crystal & space group & functional & remark & result & experiment \\
\hline
Zr$_{2}$Ru$_{3}$CoSi$_{2}$Ge & Amm2 & PET-OMat-S (machine-learned potential) & - & formation energy -0.61 eV per atom & - \\
CsCl-type PbTe & - & TPSS & - & volume 31.2 Å³ per atom & PbTe (Fm-3m): volume = 33.36 Å³/atom (120 K, diffraction) \\
SrMnRhAs$_{2}$ & F222 & MS-B86bl & - & net magnetic moment 0.00 μB per atom & - \\
CaTiH$_{5}$ & Imma & vdW-DF2 & doubtful: it includes the strain energy of another functional's geometry & formation energy -0.38 eV per atom & - \\